Computed values

A neutral O vacancy (site 2 of 4) in Hf4SnGeSi2O16 (P-4m2) (24-atom cell) was studied in DFT (r2SCAN), where its calculated largest eigenvalue gap in the neighborhood of the Fermi level equals 2.748 eV and its calculated highest occupied to lowest unoccupied eigenvalue gap equals 2.748 eV.
Within r2SCAN+D3(BJ), ordered Mg0.75Zn0.25S0.5Te0.5 (Cmm2) is found to have a calculated largest eigenvalue gap in the neighborhood of the Fermi level of 1.897 eV and a calculated highest occupied to lowest unoccupied eigenvalue gap of 1.897 eV.
As substituting for Sn in SnSi9 (R3m) (1 in 4) was studied in r2SCAN+rVV10, where its calculated largest eigenvalue gap in the neighborhood of the Fermi level equals 0.447 eV and its calculated highest occupied to lowest unoccupied eigenvalue gap equals 0.000 eV.
ordered W0.5Mo0.5S0.5Se1.5 (Pmn21) was studied in r2SCAN+rVV10, where its calculated largest eigenvalue gap in the neighborhood of the Fermi level equals 0.925 eV and its calculated highest occupied to lowest unoccupied eigenvalue gap equals 0.925 eV.
HgCd2S3 (P3m1) was studied in DFT (PBEsol), where its calculated largest eigenvalue gap in the neighborhood of the Fermi level equals 0.240 eV and its calculated highest occupied to lowest unoccupied eigenvalue gap equals 0.240 eV.
Within HSE06@PBE, the V_O^{×} defect (site 3 of 4) in ZnMg2O3 (P-3m1) (48-atom supercell) is found to have a calculated largest eigenvalue gap in the neighborhood of the Fermi level of 2.008 eV and a calculated highest occupied to lowest unoccupied eigenvalue gap of 1.341 eV.
Within HSE06@PBE, the V_Te^{×} defect in ordered Cd0.25Mg0.75S0.75Te0.25 (P3m1) (32-atom supercell) is found to have a calculated largest eigenvalue gap in the neighborhood of the Fermi level of 1.288 eV and a calculated highest occupied to lowest unoccupied eigenvalue gap of 1.288 eV.
Within PBE+D3(BJ), MgZn2O3 (P3m1) is found to have a calculated largest eigenvalue gap in the neighborhood of the Fermi level of 1.246 eV and a calculated highest occupied to lowest unoccupied eigenvalue gap of 1.246 eV. In experiments on MgZn2O3 (alloy, P63mc), the band gap is 3.99 eV (film, optical transmission).
Within DFT (PBEsol), ZrTiO4 (Pmc21) is found to have a calculated largest eigenvalue gap in the neighborhood of the Fermi level of 2.798 eV and a calculated highest occupied to lowest unoccupied eigenvalue gap of 2.798 eV. Measurements on ZrTiO4 (alloy, Pbcn) find a band gap of 3.65 eV (diffuse reflectance at room temperature).
Within DFT (PBE), a neutral Al-on-N antisite in AlN (F-43m) (32-atom cell) is found to have a calculated largest eigenvalue gap in the neighborhood of the Fermi level of 1.897 eV and a calculated highest occupied to lowest unoccupied eigenvalue gap of 0.000 eV. When undoped AlN (zincblende, F-43m) is measured, the band gap is 5.34 eV.
The Pb_Ag defect in AgAlSe2 (silver aluminium diselenide) (I212121) (doped at 1 in 8, biaxially strained by -1.5% in the (100) plane) was studied in PBE+D3(BJ), where its calculated largest eigenvalue gap in the neighborhood of the Fermi level equals 0.879 eV and its calculated highest occupied to lowest unoccupied eigenvalue gap equals 0.000 eV. Experiment gives undoped AgAlSe2 (I-42d) a band gap of 2.55 eV.
The P_As defect in ordered AlAs0.5Sb0.5 (P3m1) (sublattice concentration 1/9) was studied in DFT (PBEsol), where its calculated largest eigenvalue gap in the neighborhood of the Fermi level equals 0.202 eV and its calculated highest occupied to lowest unoccupied eigenvalue gap equals 0.202 eV.
Within r2SCANh+D4, the V_Ba^{×} defect (site 1 of 2) in ordered Ba0.75Ca0.25FCl (I4mm) (24-atom supercell) (remark: doubtful) is found to have a calculated largest eigenvalue gap in the neighborhood of the Fermi level of 3.316 eV.
moissanite-6H (carborundum) was studied in RPBE, where its calculated largest eigenvalue gap in the neighborhood of the Fermi level equals 2.067 eV and its calculated highest occupied to lowest unoccupied eigenvalue gap equals 2.067 eV. Experimentally, it has a band gap of 3.03 eV (6H, 0 K, indirect).
The P_S defect (next to 3 Mo) in ordered W0.5Mo0.5S2 (P-6m2) (25% P doping) was studied in hybrid DFT (HSE06), where its calculated largest eigenvalue gap in the neighborhood of the Fermi level equals 0.397 eV and its calculated highest occupied to lowest unoccupied eigenvalue gap equals 0.000 eV. As measured, undoped W0.5Mo0.5S2 (alloy, P63/mmc) has a band gap of 1.4 eV (photoluminescence at ambient conditions).
Within HSE06@PBE, ordered Sn0.5Si0.5O2 (Cmmm) (in-plane biaxial strain of +1.5%, (001)-oriented, i.e. {001} in the tetragonal setting) is found to have a calculated largest eigenvalue gap in the neighborhood of the Fermi level of 3.785 eV and a calculated highest occupied to lowest unoccupied eigenvalue gap of 3.785 eV.
A neutral Ge-on-Sn antisite in SnGe2SeTe2 (Cm) (24-atom cell) was studied in hybrid DFT (HSE06), where its calculated largest eigenvalue gap in the neighborhood of the Fermi level equals 0.764 eV and its calculated highest occupied to lowest unoccupied eigenvalue gap equals 0.764 eV.
Within PBE0@PBE, the Cl_S defect (site 3 of 4) in a sheet of Mo3S4Se2 (sublattice concentration 1/12) (remark: doubtful) is found to have a calculated largest eigenvalue gap in the neighborhood of the Fermi level of 1.525 eV.
Within PBE0@PBE, a neutral O vacancy (site 1 of 3) in CsH2PO4 (P21/m) (32-atom cell) is found to have a calculated largest eigenvalue gap in the neighborhood of the Fermi level of 8.004 eV and a calculated highest occupied to lowest unoccupied eigenvalue gap of 8.004 eV.
Within DFT (LDA), Si substituting for In in InS (P63/mmc) (1 in 16) is found to have a calculated largest eigenvalue gap in the neighborhood of the Fermi level of 0.376 eV and a calculated highest occupied to lowest unoccupied eigenvalue gap of 0.000 eV. In experiments on undoped InS (orthorhombic, Pnnm), the band gap is 1.9 eV.
Within PBE+D3, the Zn_Mg^{×} defect in ZnCdMgO3 (P3m1) (24-atom supercell) is found to have a calculated largest eigenvalue gap in the neighborhood of the Fermi level of 0.513 eV and a calculated highest occupied to lowest unoccupied eigenvalue gap of 0.513 eV.
Within DFT (PBEsol), the Cd_Al defect in α-lithium aluminium oxide (+1% biaxial strain in the (0001) plane (cubic {111}), 14.3% Cd substitution) is found to have a calculated largest eigenvalue gap in the neighborhood of the Fermi level of 4.917 eV and a calculated highest occupied to lowest unoccupied eigenvalue gap of 0.000 eV.
The In_Si defect (site 1 of 3) in SnSi5C6 (R3) (20% In doping) was studied in revPBE+D3, where its calculated largest eigenvalue gap in the neighborhood of the Fermi level equals 2.111 eV and its calculated highest occupied to lowest unoccupied eigenvalue gap equals 0.000 eV.
Within PBE+D3(BJ), a neutral In vacancy (next to 1 Ga and 3 Te) in In2Ga2Se3Te (P3m1) (32-atom cell) is found to have a calculated largest eigenvalue gap in the neighborhood of the Fermi level of 0.280 eV and a calculated highest occupied to lowest unoccupied eigenvalue gap of 0.000 eV.